## LaRuMnSi2 (I-4m2)
r2SCAN meta-GGA results
volume: 17.7 Å³/atom

## Cd2InSn (P2_1/m)
rMS-RPBEl results
density of states within about 0.4 eV of the Fermi level: 0.416 states/eV per atom

## TaZnAl2 (P4/mmm)
SevenNet-l3i5 (machine-learned potential) results
volume: 15.6 Å³/atom

## Ta4TiFe (C2/m)
DFT (PBEsol) results
theoretical band gap: 0.00 eV

## Cd5Be2Se2Te5 (R3m)
DFT (PBEsol) results
hole mass (harmonic mean over directions): 0.239 m_e

## C6H4FNO (P21)
r2SCAN+D3(BJ) results
formation energy: -0.15 eV/atom

## CuFeSb (P4/nmm)
r2SCAN meta-GGA results
elastic constant C13: 66.76 GPa
elastic constant C33: 186.6 GPa
elastic constant C44: 47.05 GPa
largest spin moment on one atom: 2.819 μB
orbital moment of the most magnetic element: 0.056 μB
Poisson's ratio (Hill average): 0.313
experimental value: ordered moment = 1.5 μB (for Fe, neutron powder diffraction)

## Pt4MgGa5 (Cm)
DFT-LDA results
density of states within about 0.2 eV of the Fermi level: 0.269 states/eV per atom

## Pb5Ge3O8 (Cm)
GW (G0W0@r2SCAN) results
theoretical band gap: 2.57 eV

## BaRuO3 (P2_1/m), in the unit cell of SrRuO3
HSEsol results
theoretical smallest direct gap: 1.483 eV
shear modulus (Hill average): 80.89 GPa
Young's modulus (Hill average): 215.9 GPa
Poisson's ratio (Hill average): 0.334
longitudinal speed of sound in a polycrystal: 6.423 km/s
transverse speed of sound in a polycrystal: 3.203 km/s

## Sr2SiS4 (Ama2)
r2SCAN meta-GGA results
volume: 25.4 Å³/atom

## cubic Nb3Sn, under biaxial strain of -2% in the (110) plane
optB86b-vdW results
remark: doubtful: the cells may differ in a second way, such as a distortion that only some of them made, so their differences needn't come from the stated change
density of states within about 0.2 eV of the Fermi level: 1.250 states/eV per atom

## MnZn7 (R-3m)
DFT (PBEsol) results
theoretical band gap: 0.00 eV

## Ti2FePd9 (P4/mmm), [001]–[100] shear strain: +4.5%
r2SCAN meta-GGA results
net magnetic moment: 0.38 μB/atom

## Ga2Al2B3As7 (R3m), under 15 GPa
DFT (PBEsol) results
volume: 16.4 Å³/atom

## Bi2S2Te (I4/mmm)
AM05 results
density of states within about 0.2 eV of the Fermi level: 0.396 states/eV per atom